{"compound": "6H-silicon carbide", "space_group": "P6₃mc, no. 186", "system": "P63mc starting geometry (form 1)", "method": "DFT (PBEsol)", "remark": "doubtful: it includes the strain energy of another functional's geometry", "formation energy [eV/atom]": -0.27, "experiment": "formation enthalpy -65.2 kJ/mol (6H, 298 K)"}
{"compound": "WGeSi", "space_group": "I4mm, no. 107", "system": "-3% (001) biaxial strain", "method": "TPSS", "average DOS within approximately ±0.2 eV of the Fermi level [states/eV per atom]": 0.188, "mean Fermi velocity ⟨v_F⟩ [10⁵ m/s]": 5.212}
{"compound": "Mg2ZnO3", "space_group": "P-3m1", "system": "+2% biaxial strain in the (0001) plane, other dimensions held", "method": "PBE0@PBE", "calculated electronic band gap [eV]": 4.60}
{"compound": "cubic perovskite europium titanate", "method": "DFT (PBEsol)", "magnetization M [Bohr magnetons per atom]": 1.37, "experiment": "EuTiO3 (perovskite, slightly tetragonal at low temperature, I4/mcm): saturation moment per atom 1.346 μB (powder, SQUID magnetometry)"}
{"compound": "MgCdZn₄O₆", "space_group": "R3, no. 146", "method": "DFT-LDA", "directional harmonic mean hole mass ⟨1/m_h*⟩⁻¹ [m₀]": 0.510}
{"compound": "Ga₆P₃As₂Sb", "space_group": "P3m1, no. 156", "method": "DFT (PBE)", "formation energy [eV/atom]": -0.30}
{"compound": "Ga2AlBP4", "space_group": "Cm", "method": "B3LYP", "calculated electronic band gap [eV]": 2.37}
{"compound": "ordered Sc₀.₅Ga₀.₅N", "space_group": "R3̄m, no. 166", "method": "DFT (PBEsol)", "C33 [GPa]": 451.2, "C44 [GPa]": 114.1}
{"compound": "K₂Au₄CdS₄", "space_group": "Ibam, no. 72", "system": "(010) biaxial strain, ε_∥ = +1.5%, ε_⊥ = 0", "method": "DFT (PBE)", "average nearest-neighbor distance [Å]": 2.549, "shortest S nearest-neighbour distance [Å]": 2.332, "largest S–ligand distance in the first coordination shell [Å]": 2.333}
{"compound": "IrSbTe", "space_group": "Pca2₁, no. 29", "method": "HSEsol", "calculated electronic band gap [eV]": 1.13}
{"compound": "NaYZr₂O₆", "space_group": "Fm3̄m, no. 225", "method": "DFT (PBE)", "density [g/cc]": 4.643, "average nearest-neighbor distance [Å]": 2.229, "a-axis lattice constant [Å]": 8.235, "minimum distance from Zr to any other atom [Å]": 2.059}
{"compound": "ordered W₀.₅Mo₀.₅Se₂", "system": "atomically thin sheet, ε_biax = +2% in plane", "method": "revTPSS", "E_vac − E_VBM [eV]": 5.42}
{"compound": "ordered Cd₀.₂₅Zn₀.₇₅Te", "space_group": "P4̄3m, no. 215", "method": "DFT (PBEsol)", "formation energy [eV/atom]": -0.39}
{"compound": "ZnSiSb₂", "space_group": "P3m1, no. 156", "method": "DFT (PBEsol)", "formation energy [eV/atom]": 0.22}
{"compound": "cinnabar (mercury sulfide)", "space_group": "P3₂21, no. 154", "system": "-3% (0001) biaxial strain", "method": "PET-OMat-S+D3(BJ) (machine-learned potential)", "lowest optical phonon frequency at Γ (imaginary shown as negative) [cm^-1]": 36.80}
{"compound": "ZrCrN₂", "space_group": "P6̄m2, no. 187", "method": "MACE-MPA-0 (machine-learned potential)", "G_H [GPa]": 85.61, "E_Hill [GPa]": 225.1, "C11 [GPa]": 315.1, "C12 [GPa]": 70.96, "C13 [GPa]": 140.3, "C33 [GPa]": 616.8}
{"compound": "NaCl-type hafnium carbide", "system": "-1% (001) biaxial strain", "method": "DFT (PBEsol)", "average DOS within approximately ±0.2 eV of the Fermi level [states/eV per atom]": 0.146, "E_strained − E_unstrained [meV atom⁻¹]": 4.830, "mean in-plane stress σ_∥ (positive = tensile) [GPa]": -6.481}
{"compound": "zinc-blende Si₀.₅Ge₀.₅", "system": "+1.2% (110) biaxial strain", "method": "DFT (PBEsol)", "lowest optical phonon frequency at Γ (imaginary shown as negative) [cm^-1]": 395.9}
{"compound": "lead telluride", "system": "atomically thin sheet, keeping the SnTe lattice", "method": "DFT (PBEsol)", "E_vac − E_VBM [eV]": 4.33}
{"compound": "barium vanadium sulfide", "space_group": "P6₃/mmc, no. 194", "method": "HSE06 hybrid DFT", "magnetization M [Bohr magnetons per atom]": 0.20}
{"compound": "LiBeAs", "space_group": "P4/nmm", "system": "+2.25% biaxial strain in the (110) plane", "method": "DFT (PBEsol)", "calculated electronic band gap [eV]": 1.00}
{"compound": "ordered Cd₀.₇₅Zn₀.₂₅S₀.₂₅Se₀.₇₅", "space_group": "Pm, no. 6", "system": "+1.6% (001) biaxial strain", "method": "DFT (PBE)", "E_strained − E_unstrained [meV atom⁻¹]": 2.905, "mean in-plane stress σ_∥ (positive = tensile) [GPa]": 1.193}
{"compound": "B20 nickel monosilicide", "method": "DFT (PBE)", "mean atomic volume [Å³ per atom]": 11.6, "experiment": "NiSi (Pnma): volume 12.09 Å³/atom (diffraction)"}
{"compound": "AgCuO₂", "space_group": "C2/m, no. 12", "method": "PET-OMAD-S (machine-learned potential)", "mean atomic volume [Å³ per atom]": 11.9, "experiment": "AgCuO2 (R-3m): volume 12.39 Å³/atom (diffraction)"}